* β′-molybdenum trioxide, under +2.25% shear between [010] and [001]: DFT (r2SCAN) calculated band-gap energy 1.97 eV; vs measured: unstrained MoO3 (orthorhombic alpha-MoO3, Pnma): band gap = 3.2 eV
* KCsS2 (space group #44): hybrid DFT (HSE06) calculated band-gap energy 2.82 eV
* Sn7S5Se2 (space group R-3m): DFT (r2SCAN) calculated band-gap energy 0.00 eV
* CdMgSSe (space group #156): M05-2X calculated band-gap energy 4.48 eV
* LuK3Br6 (space group #12), lattice fixed to that of K3LaBr6: hybrid DFT (HSE06) calculated band-gap energy 5.31 eV
* BaNi2Cu3 (space group P6/mmm): DFT-PBEsol calculated band-gap energy 0.00 eV
* Sc3K3Se2STe3 (space group #8): DFT (LDA) calculated band-gap energy 0.77 eV
* Al3Pd2CuZr3 (space group #189): hybrid DFT (HSE06) calculated band-gap energy 0.00 eV
* ZnCdMg2Se4 (space group #38): hybrid DFT (HSE06) calculated band-gap energy 2.55 eV
* In3CuRh2 (space group #65): DFT-PBEsol calculated band-gap energy 0.00 eV
* BiInK2I6 (space group #148): hybrid DFT (HSE06) calculated band-gap energy 1.63 eV
* GaV (space group #63), (001) in-plane biaxial strain of +1.5%, no out-of-plane cell relaxation: r²SCAN+SOC calculated band-gap energy 0.00 eV; vs measured: unstrained GaV (phase not stated): band gap = 0 eV (a metal, no gap)
* AuLuOSe (space group #67): r²SCAN+SOC calculated band-gap energy 0.53 eV
* Al2ScLa (space group #225), lattice fixed to that of LaScZn2: vdW-DF3-opt1 calculated band-gap energy 0.00 eV
* Al2PBi (space group #122), -1.5% strain applied along the [001] axis: DFT (LDA) calculated band-gap energy 0.77 eV
* cinnabar-type mercury telluride, under +2.4% shear between [11-20] and [0001]: DFT (r2SCAN) calculated band-gap energy 0.95 eV; vs measured: unstrained HgTe (F-43m): band gap = 0 eV (a semimetal, at an unstated temperature)